hexagonal WC
functional: BEEF-vdW
longitudinal speed of sound: 7.01 km/s
transverse speed of sound: 4.27 km/s
Debye temperature: 639 K
experiment: longitudinal speed of sound 6.89 km/s (ultrasonic), transverse speed of sound 3980 m/s, Debye temperature 617 K (from elastic constants, per gram-atom of alloy)

V in Im-3m
functional: rev-vdW-DF2
longitudinal speed of sound: 5.93 km/s
transverse speed of sound: 2.07 km/s
Debye temperature: 282 K
experiment: longitudinal speed of sound 6.15 km/s, transverse speed of sound 2.78 km/s (polycrystal, 295 K, ultrasonic interferometry), Debye temperature 380 K (calorimetric, low-temperature limit)

α-Ti
functional: RPBE
longitudinal speed of sound: 6.18 km/s
transverse speed of sound: 3.29 km/s
Debye temperature: 418 K
experiment: longitudinal speed of sound 6100 m/s (298 K), transverse speed of sound 3.12 km/s (at room temperature), Debye temperature 420 K (α, calorimetric)

A15 V₃Ir in Pm3̄n
functional: r2SCAN+rVV10
longitudinal speed of sound: 6.45 km/s
transverse speed of sound: 3.58 km/s
Debye temperature: 498 K
experiment: Debye temperature 445 K (calorimetric, specific heat)

CrB-type ZrNi
functional: BEEF-vdW
longitudinal speed of sound: 5.01 km/s
transverse speed of sound: 2.20 km/s
Debye temperature: 282 K
experiment: Debye temperature 270 K (CrB type)

GdMnO₃ in Pnma
functional: DFT-r2SCAN
longitudinal speed of sound: 5.91 km/s
transverse speed of sound: 3.12 km/s
Debye temperature: 457 K
experiment: Debye temperature 474 K (orthorhombic, 300 K)

YbB₆ in Pm3̄m
functional: DFT-PBE
longitudinal speed of sound: 6.82 km/s
transverse speed of sound: 3.80 km/s
Debye temperature: 531 K
experiment: Debye temperature 274 K

rock-salt NaCl in Fm-3m
functional: PBE+D3
longitudinal speed of sound: 4.73 km/s
transverse speed of sound: 2.73 km/s
Debye temperature: 320 K
experiment: longitudinal speed of sound 4.549 km/s (halite), transverse speed of sound 2.59 km/s (halite, isotropic polycrystalline average), Debye temperature 281 K (298 K, calorimetric, room temperature fit)

pyrite-type NiSe₂
functional: r2SCAN+D4
longitudinal speed of sound: 4.85 km/s
transverse speed of sound: 2.94 km/s
Debye temperature: 369 K
experiment: Debye temperature 297 K (calorimetric, low-temperature limit)

half-Heusler NbFeSb
functional: DFT-PBEsol
longitudinal speed of sound: 5.84 km/s
transverse speed of sound: 3.15 km/s
Debye temperature: 405 K
experiment: Debye temperature 375 K (polycrystal, calorimetric, C/T vs T² fit below 11 K)

Nb₂CAs MAX phase in P6₃/mmc
functional: revTPSS
longitudinal speed of sound: 6.98 km/s
transverse speed of sound: 4.02 km/s
Debye temperature: 544 K
experiment: Debye temperature 520 K (211 MAX phase, calorimetric)

cubic perovskite BaIrO₃
functional: DFT-r2SCAN
longitudinal speed of sound: 5.38 km/s
transverse speed of sound: 2.79 km/s
Debye temperature: 394 K
experiment: BaIrO3 (3C): Debye temperature 335 K (calorimetric, low-temperature specific heat)